First-principles data

1. BC8 Si: SCC-DFTB (tight binding) volume per atom 18.5 Å³ per atom; vs observed: volume 18.26 Å³/atom (diffraction)
2. Sc3TaO7 [C2221], +2% biaxial strain in the (001) plane: MACE-MPA-0 (machine-learned potential) volume per atom 12.3 Å³ per atom
3. O₇TaY₃ [Cmcm, #63], biaxially strained by +1% in the (001) plane: PET-OMat-S (machine-learned potential) elastic strain energy 2.331 meV per atom, mean in-plane normal stress in the tension-positive convention 2.738 GPa
4. Al₃BN₄ [Cm, #8]: r²SCAN volume per atom 9.2 Å³ per atom
5. ZrGeO4 [I-4m2]: GGA-PBEsol effective mass of electrons 0.59 m₀
6. F₂GeN₂Si [Cmmm, #65]: GW (G₀W₀@PBE) calculated E_g (direct) 3.508 eV
7. rhombohedral BiFeO3 [R3c], +3% biaxial strain in the (0001) plane: GGA-PBEsol maximum atom-resolved spin moment 3.647 Bohr magnetons, mean in-plane normal stress in the tension-positive convention 8.534 GPa; vs observed: BiFeO3 (R3c): ordered moment 3.9 μB (for Fe, give or take 0.2, including the spin that spreads onto neighbouring oxygen, at 5 K, by inelastic neutron scattering, on a single crystal)
8. I₄Zr [C2/c, #15], biaxially strained by -1.5% in the (001) plane: PBE+D3(BJ) volume per atom 38.4 Å³ per atom
9. theta-Al₂Cu: GGA-PBEsol lattice parameter a 6.005 Å, cell parameter along the c axis 4.841 Å, D_calc 4.470 g/cm³, ⟨d_NN⟩ 2.515 Å, shortest Al–X distance (X in the first shell) 2.563 Å, longest Al bond length in the first coordination shell 3.195 Å; vs observed: a = 6.06, c = 4.87 Å (θ), density 4.34 g/cm³ (θ, tetragonal)
10. rock-salt NY: SevenNet-l3i5 (machine-learned potential) polycrystalline shear modulus in the Voigt-Reuss-Hill approximation 105.9 GPa, polycrystalline Young's modulus (Hill) 258.9 GPa, elastic constant C11 285.4 GPa, elastic constant C12 90.13 GPa, elastic constant C44 111.9 GPa, polycrystalline Poisson's ratio ν (Hill average) 0.222
11. MgO₄Zn₃ [Cm, #8], biaxially strained by -1.2% in the (100) plane: rigid-ion Morse (force field) volume per atom 11.6 Å³ per atom
12. Ni₂PdPtSi₄ [Pm, #6], biaxially strained by +1.2% in the (100) plane: GGA-PBEsol volume per atom 13.5 Å³ per atom
13. Na2SnPbI6 [P4/mmm]: GGA-PBEsol (remark: without LO-TO splitting) top zone-centre optical mode 125 cm^-1
14. H₄MnNa [Cmmm, #65]: GGA-PBEsol magnetization M 0.48 μB per atom
15. MgO₂Sn [P4mm, #99]: r2SCAN+rVV10 calculated band gap 1.68 eV
16. FeMnNi₃Pd₃ [P-4m2, #115], biaxially strained by -1% in the (001) plane: GGA-PBEsol (001) out-of-plane strain 1.136 %
17. HfO₆Sr₂Zr [P4/mbm, #127], +2.4% biaxial strain in (001), no Poisson relaxation: HSE06@PBE calculated E_g (direct) 5.513 eV
18. Si₇Sn [P3m1, #156], biaxially strained by -2% in the (0001) plane: GGA-PBEsol lattice parameter a 3.837 Å, cell parameter along the c axis 13.11 Å, D_calc 3.132 g/cm³, ⟨d_NN⟩ 2.363 Å, shortest Sn–X distance (X in the first shell) 2.489 Å, longest Sn bond length in the first coordination shell 2.579 Å
19. HfPtS4, sheet: RPBE ionization potential 6.16 eV
20. AlB₃P₃Sb [Amm2, #38]: PET-MAD-S 1.6 (machine-learned potential) bulk elastic modulus 118 GPa
21. IrCoSi4 [R-3m], at 16 GPa: GGA-PBE volume per atom 13.3 Å³ per atom
22. CsRbAgInBr6 [F-43m]: GGA-PBEsol volume per atom 32.2 Å³ per atom
23. NbCo2Al [P4/mmm]: GGA-PBE (remark: without LO-TO splitting) top zone-centre optical mode 336 cm^-1
24. InH2F [P4/mmm]: PW91 calculated band gap 0.00 eV
25. BiLi₂NbO₆ [R3, #146], under uniaxial strain of -2.4% in the [1-100] direction: SevenNet-0 (machine-learned potential) volume per atom 12.3 Å³ per atom
26. Zr2Nb2WC5 [R-3m]: GGA-PBE lattice parameter a 3.218 Å, cell parameter along the c axis 39.28 Å, D_calc 8.659 g/cm³, ⟨d_NN⟩ 2.255 Å
27. Na2PtZn [P4/mmm]: GGA-PBEsol heat of formation 0.08 eV atom⁻¹
28. AlGaNP [Pm, #6]: GGA-PBEsol heat of formation -0.58 eV atom⁻¹
29. Fe₂MnNi₇Pt₂ [Pmmm, #47]: PET-OMat-S (machine-learned potential) (remark: without LO-TO splitting) top zone-centre optical mode 264 cm^-1
30. Al₃AsPSb [P3m1, #156]: GGA-PBE volume per atom 24.7 Å³ per atom
31. CoInRuTa [P4mm, #99]: PET-OMat-S (machine-learned potential) bulk elastic modulus 167 GPa
32. GaInO₃ [R3m, #160], lattice parameters set to InAlO₃ values: RPBE (remark: doubtful) density of electronic states g(E) within roughly 0.2 eV on either side of the Fermi level 0.137 states/eV per atom